Simulation summary

When BaRh2P2 in I4/mmm is calculated with DFT (r2SCAN), the density is 6.787 g/cm³, the mean distance to the nearest neighbour is 2.553 Å, the lattice constant a is 3.939 Å, the lattice constant c is 12.78 Å and the mean distance from the P site to its 4 nearest neighbours is 2.345 Å. In the lab, it shows a = 3.931, c = 12.574 Å (ThCr2Si2-type tetragonal, single crystal, single-crystal X-ray diffraction).

We ran MS-B86bl on yttrium disilicide in C2/c (lattice fixed to that of NpSi₂) and found that its density of states within about 0.4 eV of the Fermi level is 0.429 states/eV per atom.

We ran PET-OMat-S (machine-learned potential) on CoNaC₄O₄ in I4̄m2 and found that its lowest optical phonon at the zone centre (negative if imaginary) is 37.27 cm⁻¹.

We ran v2-sregTM on Ru₅NbGe₄ in P4/mmm and found that its density of states within about 0.2 eV of the Fermi level is 0.426 states/eV per atom.

We ran BLYP+D3 on C₄H₈N₁₀S₈ in P1̄ and found that its mean electron mass is 1.92 m_e.

We ran PBEsol+DMFT on Pt₃Ti₃Ge₂Si in Imm2 and found that its largest lasting moment of a d shell in the paramagnet is 0.067 μB and its largest instantaneous moment of a d shell is 1.576 μB.

We ran DFT-PBEsol on IrCrHf₂ in P4/mmm and found that its lowest optical phonon at the zone centre (negative if imaginary) is 97.08 cm⁻¹.

When TaCuLi₂Se₂S₂ in Fmm2 is calculated with DFT-PBEsol (remark: doubtful), the hole mass (harmonic mean over directions) is 1.108 m_e.

We ran DFT-PBEsol on Ti3V3MoCo in R-3 (remark: without LO-TO splitting) and found that its top optical phonon is 335 cm-1.

We ran hybrid DFT (HSE06) on FePbIn₂Cl₆ in R3̄ (uniaxially strained by -2.4% along [112̄0], zero transverse strain) and found that its net moment is 0.40 μB/atom.

We ran EAM (force field) on Ti5Co4Cu in P4/mmm and found that its lowest optical phonon at the zone centre (negative if imaginary) is 79.61 cm⁻¹.

We ran DFT (r2SCAN) on Co₂TaY₂ in Immm (-3% equibiaxial strain in (001)) and found that its lattice constant a is 3.697 Å, its lattice constant b is 5.320 Å, its lattice constant c is 9.446 Å, its density is 8.521 g/cm³, its mean distance to the nearest neighbour is 2.529 Å and its shortest distance from Ta to its first shell of neighbours is 2.415 Å.

We ran hybrid DFT (HSE06) on Ni₃Co₃FeMn in Cccm (-2% equibiaxial strain in (001)) and found that its density of states within about 0.4 eV of the Fermi level is 0.235 states/eV per atom, its spin polarisation near the Fermi level is -20.12 % and its largest spin moment on one atom is 3.801 μB.

We ran N12 on Sr₂SiPtO₆ in I4/m and found that its calculated smallest direct gap is 0.610 eV.

We ran mTASK on Mg₃Cd₃SSe₅ in P3m1 and found that its mean electron mass is 0.25 m_e.

When C6H12N3OP in R3m is calculated with rVV10, the calculated band gap is 3.82 eV.

When ZnHg₂MgTe₄ in R3m is calculated with DFT (r2SCAN), the calculated band gap is 0.50 eV.

We ran PET-MAD-S 1.6 (machine-learned potential) on Pb₆Ge₄Se₄TeS₅ in Pm and found that its energy of formation is -0.45 eV/atom.

When Cu₂BaSiSe₄ in I222 is calculated with DFT (r2SCAN), the volume is 25.5 Å³/atom.

We ran DFT-PBEsol on Ti₂FeGe₂ in P4/mbm and found that its net moment is 0.22 μB/atom.

We ran DFT-PBEsol on Mg₃Si₂GeP₆ in C2 (remark: doubtful) and found that its mean electron mass is 0.22 m_e.

When VTa₂HfC₃ in R3m is calculated with MACE-MPA-0 (machine-learned potential) (remark: without LO-TO splitting), the top optical phonon is 665 cm-1.

When Ge₃Pb₃C₄ in R3m is calculated with DFT-PBEsol, the energy of formation is 1.11 eV/atom.

When AlHgCuTe₃ in Cm is calculated with DFT (r2SCAN), the hole mass (harmonic mean over directions) is 0.190 m_e, the shear modulus (Hill average) is 21.44 GPa, the Young's modulus (Hill average) is 56.18 GPa, the Poisson's ratio (Hill average) is 0.310 and the longitudinal speed of sound in a polycrystal is 3.533 km/s.

We ran DFT-PBEsol on cubic NbSrO₃ and found that its density of states within about 0.2 eV of the Fermi level is 0.234 states/eV per atom.

We ran EV93 on Au₂PbBaAs₂ in P3̄m1 and found that its calculated band gap is 0.00 eV.

When NbTiHfGe in P4mm is calculated with DFT (r2SCAN), the elastic constant C13 is 98.96 GPa, the elastic constant C33 is 218.3 GPa, the elastic constant C44 is 72.32 GPa, the Poisson's ratio (Hill average) is 0.342, the longitudinal speed of sound in a polycrystal is 4.681 km/s and the transverse speed of sound in a polycrystal is 2.292 km/s.

We ran DFT (LDA) on AlFeRuZr in F4̄3m and found that its net moment is 0.12 μB/atom.

When PdBaSb in P6₃/mmc is calculated with r²SCAN+SOC, the energy of formation is -1.03 eV/atom.

When Li4PbP2 in R-3m is calculated with DFT (r2SCAN), the energy of formation is -0.47 eV/atom.

When chlorogermane in Cmc2₁ ((001) biaxial strain, ε_∥ = +2%, ε_⊥ = 0) is calculated with HSE06+D3, the calculated smallest direct gap is 6.317 eV, the energy relative to the unstrained cell is 0.132 meV/atom and the mean in-plane stress, positive in tension is 0.250 GPa.

We ran B3PW91 on InK₃H₂F₄ in C2/m and found that its calculated smallest direct gap is 6.951 eV.